DFT results

compound	symmetry	case	functional	remark	result	expt.
MoW$_{2}$S$_{6}$	-	2D sheet	Stillinger-Weber (force field)	-	wavenumber of the lowest-lying optical phonon at the Brillouin zone centre (negative if imaginary) 171.7 cm⁻¹	-
Mg2Zn2SSeTe2	P4mm, no. 99	-	DFT-LDA	doubtful: it includes the strain energy of another functional's geometry	heat of formation -0.6 eV/atom	-
Pb3Cr2O7	Cmc21	-	r²SCAN	-	magnetic moment 0.0 Bohr magnetons per atom	-
hexagonal indium monophosphide	No. 186	at the lattice parameters of InAs	PET-OMat-S (machine-learned potential)	-	wavenumber of the lowest-lying optical phonon at the Brillouin zone centre (negative if imaginary) 58.75 cm⁻¹	-
monoclinic Na$_{4}$SnO$_{3}$	No. 9	biaxially strained by -0.8% in the (100) plane	r²SCAN	-	maximum first-shell Sn–neighbour separation r$_{max}$ 2.037 Å; strain perpendicular to the (100) plane 0.493 %	-
PtSe2	P-3m1	on the lattice of PtS2	PBE+D3(BJ)	-	N(E) within ~0.2 eV of E$_{F}$ 0.279 states/eV per atom; modulus of rigidity (Hill average) 62.25 GPa; Hill-averaged Young's modulus 163.6 GPa; C11 267.7 GPa; C12 119.4 GPa; C13 112.4 GPa	-
cubic K$_{2}$AuYCl$_{6}$	No. 225	-	r²SCAN	-	directionally averaged hole effective mass (harmonic mean) 0.866 m_e	-
cubic ErGa$_{3}$	No. 221	-	AM05+U	-	N(E) within ~0.2 eV of E$_{F}$ 0.480 states/eV per atom; avg. Fermi velocity v$_{F}$ 6.457 10⁵ m/s; spin polarization near E$_{F}$ -21.51 %; largest on-site spin moment 2.977 Bohr magnetons	-
B2 MgAg	Pm-3m	-	PET-OMAD-S (machine-learned potential)	-	modulus of rigidity (Hill average) 27.13 GPa; Hill-averaged Young's modulus 71.72 GPa; C11 80.30 GPa; C12 60.40 GPa; C44 51.66 GPa; ν$_{VRH}$ 0.322	C11 = 85 GPa, C12 = 56 GPa (B2, single crystal, 298 K), C44 = 47.55 GPa (beta', single crystal, 300 K)
rock-salt ZrN	Fm-3m	-	SevenNet-0 (machine-learned potential)	-	maximum zone-centre phonon frequency ω$_{max}$ of the modelled cell 338.4 cm⁻¹	-
cubic titanium(IV) oxide	No. 205	at the lattice parameters of SnO$_{2}$	GGA-PBE	-	calculated energy band gap 1.2 eV	unstrained TiO2 (phase not stated): band gap = 3.2 eV (pure)
trigonal Cd$_{4}$Zn$_{2}$S$_{5}$Te	No. 156	P = 1 GPa	PET-OMAD-S (machine-learned potential)	-	cell volume per atom 24 Å³/atom	-
rhombohedral Co$_{3}$NiSi$_{8}$	No. 166	-	DFT-LDA	-	cell volume per atom 12 Å³/atom	-
trigonal Ge$_{2}$Si	No. 156	-	GGA-PBE	-	cell volume per atom 23 Å³/atom	-
GeSi15	P3m1	-	GGA-PBEsol	-	lattice constant a 3.836 Å; unit cell dimension c 25.35 Å; ρ 2.538 g cm⁻³; average nearest-neighbor distance 2.354 Å; shortest Ge–X distance (X in the first shell) 2.369 Å; maximum first-shell Ge–neighbour separation r$_{max}$ 2.407 Å	-
Cd$_{2}$In$_{2}$O$_{5}$	-	2D sheet	RPBE	-	calculated energy band gap 1.1 eV	-
Hg4SnSe5	I4/mmm	-	GGA-PBEsol	-	heat of formation -0.2 eV/atom	-
trigonal NaLiV$_{2}$O$_{4}$	No. 164	at the lattice parameters of NaLiNb$_{2}$O$_{4}$	HSE	-	calculated direct band gap 1.107 eV	-
cubic W$_{4}$GaS$_{8}$	No. 216	biaxially strained by +0.75% in the (001) plane	PET-OMAD-S (machine-learned potential)	-	cell volume per atom 18 Å³/atom	-
hexagonal silicon(IV) oxide	No. 180	-	SCAN	-	calculated direct band gap 6.377 eV	SiO2 (P42/mnm): optical gap = 8.75 eV (single crystal, 290 K, optical absorption threshold)
cubic Cr$_{3}$Ir	No. 223	under uniaxial strain of -0.8% in the [110] direction	r²SCAN	-	N(E) within ~0.2 eV of E$_{F}$ 1.427 states/eV per atom; energy difference ΔE with respect to the unstrained lattice 0.677 meV/atom; σ (uniaxial, tension positive) -2.312 GPa	-
monoclinic GeSi$_{3}$	No. 10	-	GFN1-xTB (tight binding)	-	cell volume per atom 23 Å³/atom	-
orthorhombic CsCoAsO$_{4}$	No. 33	-	r²SCAN	-	largest on-site spin moment 2.650 Bohr magnetons	-
orthorhombic CdMg$_{4}$SSe$_{4}$	No. 44	-	GGA-PBE	-	cell volume per atom 27 Å³/atom	-